Computed values

ureyite (NaCrSi₂O₆), transition: either by HSE06 fit to orders → mean-field ordering temperature by the fit to orders in HSE06 3.0 K, Curie-Weiss temperature by the fit to orders in HSE06 3 K, magnon bandwidth by the fit to orders in HSE06 1 meV; vs expt.: Curie-Weiss temperature -0.25 K (from the magnetic susceptibility, on a polycrystal)